Calculated properties

Task: estimate the PBE result for Pb3WO6 in Cmc2_1.
Answer: density 7.25 g/cm³ and cohesive energy 5.20 eV/atom

Task: estimate the r²SCAN result for Ba2ZnH6 in Fm-3m.
Answer: density 4.61 g/cm³ and cohesive energy 2.65 eV/atom

Q: What does r²SCAN give for Th3Co2Ga4Ge3 in Cmmm?
A: The density is 9.30 g/cm³, the cohesive energy is 4.76 eV/atom and the states at Fermi level is 0.602 per eV per atom.

Task: estimate the r²SCAN result for LiNi3Si in R3m.
Answer: energy of formation -0.35 eV per atom

Q: What does HSE06 give for La2Se2S in Pnma?
A: The volume is 27.2 Å³ per atom.

Task: estimate the r²SCAN+U result for perovskite CaMoO3.
Answer: largest atomic moment 1.05 μB, magnetisation 0.00 T and lead of parallel spins over the best other order -39 meV per magnetic atom

Q: What does r²SCAN give for Mn4Co3Ir5Ga4 in P-43m?
A: The energy of formation is -0.43 eV per atom.

Q: What does PBE give for Li3CuMn2S4 in I-42m?
A: The energy of formation is -0.87 eV per atom.

Q: What does r²SCAN+U+rVV10 give for K2MnCl6 in Fm-3m?
A: The volume is 24.4 Å³ per atom.
As measured, K2MnCl6 (Fm-3m) has a volume of 24.92 Å³/atom (diffraction).

Task: estimate the HSE06 result for RbSbO2 in C2/c.
Answer: volume 21.8 Å³ per atom

Task: estimate the r²SCAN result for Eu2Al3Sn3 in Pmmm.
Answer: energy of formation -0.34 eV per atom

Task: estimate the r²SCAN result for RbNaBe2F6 in I4/mmm.
Answer: energy of formation -3.33 eV per atom

Q: What does HSE06 give for K4MnPd3F12 in P-1?
A: The energy of formation is -2.27 eV per atom.

Task: estimate the r²SCAN result for BaBeTiO4 in Cm.
Answer: net moment 0.00 μB per atom

Task: estimate the PBE result for Na2PtS2 in Cmc2_1.
Answer: volume 20.7 Å³ per atom

Task: estimate the r²SCAN result for Ti2SnSb3 in Cmcm.
Answer: volume 21.7 Å³ per atom

Q: What does r²SCAN give for K2MgC4 in I-42d?
A: The density is 1.71 g/cm³, the energy above competing phases is 194 meV/atom and the cohesive energy is 4.68 eV/atom.

Task: estimate the HSE06 result for Tl2HfF6 in Amm2.
Answer: energy of formation -2.97 eV per atom

Task: estimate the PBE result for LiAlB4 in P6/mmm.
Answer: density 2.46 g/cm³, energy above competing phases 66 meV/atom, cohesive energy 5.13 eV/atom and states at Fermi level 0.20 per eV per atom

Q: What does r²SCAN give for Sr4ZnBeIr2O12 in P-1?
A: The energy of formation is -2.06 eV per atom.

Task: estimate the r²SCAN result for cubic CsFeO2.
Answer: bulk modulus 82 GPa

Task: estimate the vdW-DF3-opt2 result for BiSeBr in Pnma.
Answer: density 6.90 g/cm³ and energy above competing phases -17 meV/atom
When BiSeBr (Pnma) is measured, the density is 6.94 g/cm³ (298 K, X-ray).

Q: What does HSE06 give for TlAuS2 in C2/c?
A: The computed band gap is 1.35 eV.

Q: What does PBE give for LaMnO3 in R-3c?
A: The net moment is 0.80 μB per atom.